DFT results

compound; symmetry; case; theory; remark; result; experiment
hexagonal Mo₄AlC₃ (molybdenum aluminum carbide); No. 194; +3% uniaxial strain along [11-20]; r2SCAN; -; "unit-cell parameter c 23.15 Å; ρ 7.566 g/cm3; avg. NN distance rNN 2.195 Å; smallest first-neighbour distance of carbon 2.043 Å; longest C–X distance (X = first-shell neighbor) 2.255 Å; mean transverse strain ε_trans -0.887 %"; -
tetragonal intermetallic IrCu₇; No. 123; -; PBEsol; -; formation energy per atom 0.07 eV per atom; -
CdMnSeTe; P3m1; on the lattice of CdZnSeTe; PBE; -; "avg. NN distance rNN 2.624 Å; mean distance d_avg of the 4 nearest atoms from the Mn site 2.638 Å"; -
tetragonal Mg₁₄CuFeO₁₆ (magnesium copper iron oxide); No. 123; -; r2SCAN; -; "DOS near EF (about ±0.4 eV) 0.091 states/eV per atom; maximum atom-resolved spin moment 3.692 Bohr magnetons"; -
rhombohedral LaCo₂Si (lanthanum cobalt silicide); No. 166; -; PBEsol; -; volume 16.7 Å3/atom; -
tetragonal AgAlTe₂ (silver aluminum telluride); No. 115; at 1 GPa; PET-OMat-S (machine-learned potential); -; volume 30.8 Å3/atom; AgAlTe2 (I-42d) at ambient pressure: volume 29.31 Å³/atom (diffraction)
tetragonal Cu₂GaAlS₄ (copper gallium aluminum sulfide); No. 82; -; LDA; doubtful: it includes the strain energy of another functional's geometry; formation energy per atom -0.80 eV per atom; -
tetragonal MoSiC₂; No. 115; +3% biaxial strain in the (001) plane; PBEsol; -; volume 11.9 Å3/atom; -
AlBP2; P-3m1; -; PBE+D3(BJ); -; length of lattice vector a 3.260 Å; -
trigonal InGa₅As₆ (indium gallium arsenide); No. 156; -3% uniaxial strain along [0001]; PBEsol; -; mean transverse strain ε_trans 0.556 %; -
VW2N3; P-6m2; -; SevenNet-0 (machine-learned potential); without LO-TO splitting; maximum zone-center phonon frequency (no LO-TO splitting) 575 cm⁻¹; -
orthorhombic intermetallic Mo₅Cr₂; No. 69; -1% biaxial strain in the (001) plane; PBEsol; -; "length of lattice vector a 3.042 Å; unit-cell parameter b 4.307 Å; unit-cell parameter c 30.17 Å; ρ 9.810 g/cm3; avg. NN distance rNN 2.582 Å; smallest first-neighbour distance of chromium 2.558 Å"; -
cubic intermetallic MnRhCd₂; No. 225; at 6 GPa; TPSS; -; "DOS near EF (about ±0.2 eV) 0.613 states/eV per atom; mean Fermi velocity ⟨vF⟩ 5.107 10⁵ m/s; spin polarisation of the electronic states near the Fermi level -25.69 %; maximum atom-resolved spin moment 3.915 Bohr magnetons"; -
Li3SbO4; I4/mmm; -; PBEsol; -; electron effective mass 0.58 m_0; -
CdZnSSe; P3m1; -; GW (G0W0 from PBE); -; theoretical bandgap energy 1.53 eV; Cd0.5Zn0.5S0.5Se0.5 (wurtzite, P63mc): band gap 2.45 eV (film, 300 K, optical transmission)
BiCrS2Br2; Pmm2; +2.4% uniaxial strain along [010]; vdW-DF2; -; total magnetic moment per atom 0.50 μB per atom; -
orthorhombic AlGaBAs₃; No. 20; -; WC; -; theoretical minimum direct band gap 1.075 eV; -
Ni2FeCo; Pmm2; -; LDA; -; total magnetic moment per atom 1.35 μB per atom; -
face-centered cubic Pt; -; -; EAM (force field); -; compression modulus 281 GPa; bulk modulus 278 GPa (compressibility)
Cd3Ga2SnO8; Cm; -1% biaxial strain in the (100) plane; PBE+D3(BJ); -; electron effective mass 0.13 m_0; -
rhombohedral intermetallic Pb₂Pd₃Al; No. 166; -; PET-MAD-S 1.6 (machine-learned potential); -; elastic modulus C44 12.34 GPa; -
monoclinic ZrS₂ (zirconium sulfide); No. 14; -; PBEsol; -; compression modulus 70 GPa; ZrS2 (P-3m1): bulk modulus 32.7 GPa (powder, synchrotron XRD without pressure medium)
BaSnP2O8; P-3m1; -; PBEsol; -; compression modulus 76 GPa; -
B2 RuV; -; +2% biaxial strain in the (001) plane; PBEsol; -; lowest q = 0 optical phonon frequency ν_opt (minus sign if imaginary) 93.33 cm⁻¹; -